Computed values

Experiment gives YNi (Pnma) a volume of 20.34 Å³/atom (diffraction).
Task: estimate the r2SCAN result for FeB-type YNi.
Answer: mean atomic volume 20 Å³/atom

Q: What does r2SCAN+rVV10 give for GaGeSe (No. 166)?
A: The mean atomic volume is 24 Å³/atom.

Q: What does r2SCAN+rVV10 give for Ge2Se3 (No. 14)?
A: The mean atomic volume is 26 Å³/atom.

Task: estimate the r2SCAN+rVV10 result for Zr4O (No. 148).
Answer: mean atomic volume 19 Å³/atom

Q: What does r2SCAN give for CaPtAl3 (No. 107)?
A: The mean atomic volume is 20 Å³/atom.

Task: estimate the r2SCAN result for SrCu3Se3 (No. 148).
Answer: mean atomic volume 22 Å³/atom

Task: estimate the r2SCAN+rVV10 result for Ag3ZnF6 (No. 14).
Answer: mean atomic volume 13 Å³/atom

Q: What does r2SCAN give for ZrNi2Zn3 (No. 44)?
A: The mean atomic volume is 14 Å³/atom.

When Cd(NO3)(OH)·H2O (Pbca) is measured, the volume is 10.44 Å³/atom (diffraction).
Task: estimate the r2SCAN+rVV10 result for Cd(NO3)(OH)·H2O (Pbca).
Answer: mean atomic volume 10 Å³/atom

Q: What does r2SCAN give for YCuSe2 (No. 14)?
A: The mean atomic volume is 21 Å³/atom.

When Ti2N (I41/amd) is measured, the volume is 12.58 Å³/atom (diffraction).
Q: What does r2SCAN+rVV10 give for delta′-Ti2N (non-spin-polarized)?
A: The mean atomic volume is 12 Å³/atom.

Task: estimate the revTPSS result for PrMg5 (P6/mmm).
Answer: mean atomic volume 25 Å³/atom